DFT results

- cristobalite-type germanium oxide (#92): DFT-r2SCAN volume 14.7 Å³/atom; vs observed: GeO2 (P42/mnm): volume 9.26 Å³/atom (diffraction)
- c-boron nitride, pressure: 1.5 GPa: SevenNet-l3i5 (machine-learned potential) volume 5.9 Å³/atom; vs observed: BN (F-43m) at ambient pressure: volume 5.91 Å³/atom (diffraction)
- VSn3S7Se (#156), biaxial ε∥ = +2%, (0001) plane: rev-vdW-DF2 strain normal to the (0001) plane -1.909 %
- TlMnF3 (Pm-3m), +2.25% uniaxial strain along [001]: PBEsol+U largest spin moment on one atom 4.646 μB; vs observed: unstrained TlMnF3 (Pm-3m): ordered moment 4.9 μB (for Mn, neutron powder diffraction)
- sodium indate (#166), uniaxial [11-20] strain of -1%: DFT-PBEsol lattice constant c 16.43 Å, density 5.687 g/cm³, mean distance to the nearest neighbour 2.259 Å, shortest distance from In to its first shell of neighbours 2.203 Å, longest distance from In to its first shell of neighbours 2.216 Å, mean transverse strain 0.258 %; vs observed: unstrained NaInO2 (CsCl2I type, R-3m): a = 3.235, c = 16.35 Å
- lonsdaleite (carbon) (#194): revPBE volume 5.8 Å³/atom; vs observed: volume 5.66 Å³/atom (diffraction)
- B2NP (#156): PET-OMat-S (machine-learned potential) volume 8.8 Å³/atom
- ScFeRh (#74), biaxial ε∥ = +3%, (001) plane: PET-OMat-S (machine-learned potential) energy relative to the unstrained cell 13.86 meV/atom, mean in-plane stress, positive in tension 4.724 GPa